{"formula": "stishovite (SiO2)", "xc": "GW (G0W0 from PBEsol)", "calculated minimum vertical band gap [eV]": 8.453, "measured": "optical gap 8.75 eV (single crystal, 290 K, optical absorption threshold)"}
{"formula": "CdGePSb", "sg": "R3m", "xc": "PET-OMAD-S (machine-learned potential)", "lowest zone-center optical phonon frequency (negative if imaginary) [cm-1]": 46.65}
{"formula": "HfNbN2", "sg": "Pmma", "xc": "PET-MAD-S 1.6 (machine-learned potential)", "total energy with respect to the P-6m2-ordered phase [meV per atom]": 11.80}
{"formula": "InGaP2", "sg": "P3m1", "xc": "PBEsol", "reciprocal of the direction-averaged inverse hole effective mass [mₑ]": 0.161}
{"formula": "Al2O3", "sg": "R3m", "case": "+1.5% biaxial strain in the (0001) plane, other dimensions held", "xc": "GW (G0W0 from PBE)", "calculated band gap [eV]": 6.30, "measured": "unstrained Al2O3 (phase not stated): band gap 8.8 eV"}
{"formula": "CrPS4", "sg": "C2/m", "case": "biaxially strained by -1.5% in the (001) plane", "xc": "RPBE", "total magnetic moment per atom [μB/atom]": 0.50}
{"formula": "Ta2Re2SeTe7", "sg": "P3m1", "xc": "rVV10", "DOS near EF (about ±0.4 eV) [states/eV per atom]": 0.742}
{"formula": "W2S3Se", "sg": "Cm", "case": "pressure: 3 GPa", "xc": "PBE0@PBE", "calculated band gap [eV]": 1.77}
{"formula": "SnSi3O8", "sg": "C2/m", "case": "-1% biaxial strain in the (010) plane", "xc": "PBEsol", "static εr": 12.8}
{"formula": "TiAl3", "sg": "C2/m", "xc": "r2SCAN", "DOS near EF (about ±0.2 eV) [states/eV per atom]": 0.497}
{"formula": "Si3Ge5", "sg": "Cm", "xc": "PBE", "volume [Å³/atom]": 22.3}
{"formula": "MnFe3Ni4", "sg": "I4/mmm", "xc": "revTPSS", "total magnetic moment per atom [μB/atom]": 1.75}